DFT results

| Crystal | Space group | System | Theory | Result | measured |
|---|---|---|---|---|---|
| MoSTe | P63mc | - | PBE+D3(BJ) | lattice constant a 3.317 Å; lattice constant c 12.76 Å; density 6.981 g/cm³; mean distance to the nearest neighbour 2.515 Å | - |
| NiFe intermetallic | P4/mmm | - | PBEsol | lattice constant a 2.422 Å; lattice constant c 10.97 Å; density 8.866 g/cm³; mean distance to the nearest neighbour 2.422 Å | NiFe (tetrataenite, P4/mmm): density 8.275 g/cm³ (calculated from cell) |
| ordered YRe2Si0.5Ge0.5C | Amm2 | under biaxial strain of +0.8% in the (001) plane | PBEsol | lattice constant a 7.373 Å; lattice constant b 3.968 Å; lattice constant c 10.75 Å; density 11.06 g/cm³; mean distance to the nearest neighbour 2.206 Å; shortest distance from Ge to its first shell of neighbours 2.525 Å | - |
| Zr2CS MAX phase | P63/mmc | - | PBEsol | lattice constant a 3.382 Å; lattice constant c 12.09 Å; density 6.281 g/cm³; mean distance to the nearest neighbour 2.392 Å | a = 3.409, c = 12.142 Å (303 K, powder X-ray diffraction), density 6.2 g/cm³ (theoretical density from lattice parameters) |
| CoNi2CuAl4 intermetallic | Pmmm | -1.5% axial strain in the [001] direction | PBEsol | lattice constant a 2.878 Å; lattice constant b 5.779 Å; lattice constant c 5.696 Å; density 6.096 g/cm³; mean distance to the nearest neighbour 2.472 Å; shortest distance from Co to its first shell of neighbours 2.475 Å | - |
| strontium manganese oxide (Sr3Mn2O5) | Immm | - | PBE+U | lattice constant a 3.521 Å; lattice constant b 4.073 Å; lattice constant c 21.41 Å | - |
| tausonite (SrTiO3) | - | +0.8% axial strain in the [111] direction | PBEsol | lattice constant a 3.901 Å; density 5.131 g/cm³; mean distance to the nearest neighbour 2.110 Å; shortest distance from O to its first shell of neighbours 1.951 Å; longest distance from O to its first shell of neighbours 1.951 Å; mean transverse strain -0.191 % | unstrained SrTiO3 (Pm-3m): density 5.13 g/cm³ (specific gravity); unstrained SrTiO3 (cubic, Pm-3m): a = 3.9 Å |
| ScGaAl2N4 | P-42m | - | PBEsol | lattice constant a 4.511 Å; lattice constant c 4.563 Å; density 4.017 g/cm³; mean distance to the nearest neighbour 1.938 Å; shortest distance from Sc to its first shell of neighbours 2.052 Å; longest distance from Sc to its first shell of neighbours 2.052 Å | - |
| Al3B5N8 | Pmm2 | - | rev-vdW-DF2 | lattice constant a 5.451 Å; lattice constant b 6.549 Å; lattice constant c 4.829 Å; density 2.380 g/cm³; mean distance to the nearest neighbour 1.516 Å | - |
| Ge3N4 | P31c | pressurized to 16 GPa | PBEsol | lattice constant a 8.007 Å; lattice constant c 5.791 Å; density 5.659 g/cm³; mean distance to the nearest neighbour 1.795 Å; shortest distance from N to its first shell of neighbours 1.790 Å; longest distance from N to its first shell of neighbours 1.814 Å | Ge3N4 (α, P31c) at ambient pressure: a = 8.196, c = 5.93 Å, density 5.25 g/cm³ |
| InAl2PAs2 | I-4m2 | pressurized to 0.5 GPa | r2SCAN | lattice constant a 4.053 Å; lattice constant c 17.22 Å; density 4.104 g/cm³; mean distance to the nearest neighbour 2.454 Å; shortest distance from As to its first shell of neighbours 2.448 Å; longest distance from As to its first shell of neighbours 2.599 Å | - |
| Eu2Ru6Co9Ga2 intermetallic | R-3m | - | PBE+U | lattice constant a 8.620 Å; lattice constant c 12.70 Å | - |
| MnFe5Ni6 | P4/mmm | -2% biaxial strain in the (001) plane | PBEsol | lattice constant a 2.410 Å; lattice constant c 21.65 Å; density 9.062 g/cm³; mean distance to the nearest neighbour 2.410 Å; shortest distance from Mn to its first shell of neighbours 2.410 Å; longest distance from Mn to its first shell of neighbours 2.462 Å | - |
| IrRh2 intermetallic | P-3m1 | under biaxial strain of -0.8% in the (0001) plane | PBE | lattice constant a 2.697 Å; lattice constant c 6.700 Å; density 15.66 g/cm³; mean distance to the nearest neighbour 2.697 Å; shortest distance from Ir to its first shell of neighbours 2.697 Å; longest distance from Ir to its first shell of neighbours 2.716 Å | - |
| MoReS2Te2 | P3m1 | under biaxial strain of +1% in the (0001) plane | PBE+D3(BJ) | lattice constant a 3.315 Å; lattice constant c 25.77 Å; density 8.145 g/cm³; mean distance to the nearest neighbour 2.534 Å; shortest distance from Mo to its first shell of neighbours 2.438 Å; longest distance from Mo to its first shell of neighbours 2.693 Å | - |
| AuAg9In2 intermetallic | Cmmm | - | PBE | lattice constant a 5.884 Å; lattice constant b 17.87 Å; lattice constant c 4.246 Å; density 10.40 g/cm³; mean distance to the nearest neighbour 2.931 Å; shortest distance from Ag to its first shell of neighbours 2.909 Å | - |
| PbSn intermetallic | I-4m2 | - | PBE | lattice constant a 6.117 Å; lattice constant c 3.306 Å; density 8.750 g/cm³; mean distance to the nearest neighbour 3.168 Å; shortest distance from Pb to another atom 3.168 Å | - |
| C40 NbSi2 | P6422 | - | r2SCAN | lattice constant a 4.794 Å; lattice constant c 6.575 Å; density 5.676 g/cm³; mean distance to the nearest neighbour 2.574 Å; shortest distance from Si to its first shell of neighbours 2.556 Å; longest distance from Si to its first shell of neighbours 3.336 Å | a = 4.785, c = 6.576 Å (CrSi2 type (C40), X-ray diffraction), density 5.7 g/cm³ (hexagonal, 298 K) |
| RhCuAl2 | C2/m | - | PBEsol | lattice constant a 8.219 Å; lattice constant b 2.853 Å; lattice constant c 4.710 Å; density 6.785 g/cm³; mean distance to the nearest neighbour 2.558 Å; β of the conventional cell 102.3 ° | - |
| high-temperature clinoenstatite (MgSiO3) | C2/c | +0.5% biaxial strain in the (010) plane | PBE | lattice constant a 9.560 Å; lattice constant b 8.908 Å; lattice constant c 5.082 Å; density 3.163 g/cm³; mean distance to the nearest neighbour 1.717 Å; shortest distance from O to its first shell of neighbours 1.606 Å | unstrained MgSiO3 (phase not stated): density 3.19 g/cm³ (monoclinic) |
| MgCd2CoO4 | Cm | -3% uniaxial strain along [001] | PBEsol | lattice constant a 5.912 Å; lattice constant b 3.415 Å; lattice constant c 10.81 Å; density 5.663 g/cm³; mean distance to the nearest neighbour 2.013 Å; shortest distance from Cd to its first shell of neighbours 2.140 Å | - |
| ordered Ba0.5Ca0.5Cd2Sb2 | P2/m | +4.5% axial strain in the [010] direction | PBE | lattice constant a 7.824 Å; lattice constant b 5.023 Å; lattice constant c 8.167 Å; density 5.764 g/cm³; mean distance to the nearest neighbour 3.014 Å; shortest distance from Ca to its first shell of neighbours 3.345 Å | - |
| Hg2SeTe | R3m | - | PBEsol | lattice constant a 4.474 Å; lattice constant c 21.90 Å; density 7.974 g/cm³; mean distance to the nearest neighbour 2.695 Å; shortest distance from Se to its first shell of neighbours 2.645 Å; longest distance from Se to its first shell of neighbours 2.705 Å | - |
| yttrium bismuth vanadium oxide (YBiV2O8) | I-4m2 | under biaxial strain of +1.5% in the (110) plane | PBEsol | lattice constant a 7.188 Å; lattice constant c 6.423 Å; density 5.286 g/cm³; mean distance to the nearest neighbour 1.820 Å; shortest distance from V to its first shell of neighbours 1.715 Å; longest distance from V to its first shell of neighbours 1.720 Å | - |
| silver zinc vanadium oxide (AgZnVO4) | P4122 | - | PBE+U | lattice constant a 6.308 Å; lattice constant c 8.423 Å | - |
| calcium manganese oxide (Ca6Mn5O15) | R32 | - | PBE+U | lattice constant a 9.372 Å; lattice constant c 12.77 Å | - |
| PdCo5 intermetallic | P-6m2 | under biaxial strain of -2.4% in the (11-20) plane | PBE | lattice constant a 2.540 Å; lattice constant c 12.01 Å; density 9.701 g/cm³; mean distance to the nearest neighbour 2.433 Å; shortest distance from Pd to its first shell of neighbours 2.540 Å; longest distance from Pd to its first shell of neighbours 2.632 Å | - |
| iron cobalt silicide (FeCo2Si6) | P-3m1 | -1% axial strain in the [0001] direction | PBEsol | lattice constant a 3.771 Å; lattice constant c 9.157 Å; density 5.041 g/cm³; mean distance to the nearest neighbour 2.294 Å; shortest distance from Co to its first shell of neighbours 2.287 Å; longest distance from Co to its first shell of neighbours 2.313 Å | - |
| barium manganese copper oxide (Ba2Mn2CuO5) | Cmmm | - | PBE+U | lattice constant a 3.954 Å; lattice constant b 22.93 Å; lattice constant c 3.675 Å | - |
| magnesium iron chromium oxide (MgFeCr4O8) | Imm2 | +0.75% axial strain in the [100] direction | PBE | lattice constant a 6.016 Å; lattice constant b 5.983 Å; lattice constant c 8.230 Å; density 4.666 g/cm³; mean distance to the nearest neighbour 1.988 Å; shortest distance from Fe to its first shell of neighbours 1.974 Å | - |
| tungsten molybdenum oxide (W2MoO9) | Cmmm | under biaxial strain of +1% in the (001) plane | PBEsol | lattice constant a 7.477 Å; lattice constant b 12.91 Å; lattice constant c 3.797 Å; density 5.503 g/cm³; mean distance to the nearest neighbour 1.907 Å; shortest distance from W to its first shell of neighbours 1.899 Å | - |
| tungsten carbide (WC) | R3m | under biaxial strain of -1.2% in the (0001) plane | rev-vdW-DF2 | lattice constant a 2.918 Å; lattice constant c 16.77 Å; density 15.78 g/cm³; mean distance to the nearest neighbour 2.180 Å; shortest distance from C to its first shell of neighbours 2.165 Å; longest distance from C to its first shell of neighbours 2.202 Å | unstrained WC (P-6m2): density 15.7 g/cm³ (pore-free) |